r²SCAN predicts that AuLaO₂ (space group Immm) has an E_g (r2SCAN, no SOC) of 1.55 eV.

In the lab, CsBr (Pm-3m) shows a band gap of 7.3 eV. r²SCAN predicts that CsCl-type CsBr (space group Pm-3m) has an E_g (r2SCAN, no SOC) of 5.38 eV.

r²SCAN predicts that C₂₆H₃₈N₂ (space group P1̄) has an E_g (r2SCAN, no SOC) of 4.01 eV.

r²SCAN gives C₁₀H₁₀ClNO₃ (space group P2₁) an E_g (r2SCAN, no SOC) of 3.68 eV.

r²SCAN gives hoernesite (Mg₃(AsO₄)₂·8H₂O) an E_g (r2SCAN, no SOC) of 5.12 eV.

r²SCAN gives Rb2HgZnF6 (space group Fm-3m) an E_g (r2SCAN, no SOC) of 2.30 eV.

r²SCAN predicts that Cs3ZnF5 (space group I4/mcm) has an E_g (r2SCAN, no SOC) of 5.19 eV.

r²SCAN predicts that Na6HgBr6Cl2 (space group Fm-3m) has an E_g (r2SCAN, no SOC) of 2.41 eV.

As measured, MoO3 (orthorhombic alpha-MoO3, Pnma) has a band gap of 3.2 eV. r²SCAN gives MoO₃ (molybdic oxide) (space group P6₃) an E_g (r2SCAN, no SOC) of 2.65 eV.

r²SCAN predicts that C₇H₁₄N₄O₃ (space group P1̄) has an E_g (r2SCAN, no SOC) of 3.48 eV.

In the lab, Ti3La4O12 (R-3) shows a band gap of 3.95 eV (powder, diffuse reflectance onset). r²SCAN gives Ti₃La₄O₁₂ (space group R3̄) an E_g (r2SCAN, no SOC) of 3.44 eV.

r²SCAN gives GeSiS₃ (space group P2₁/c) an E_g (r2SCAN, no SOC) of 2.38 eV.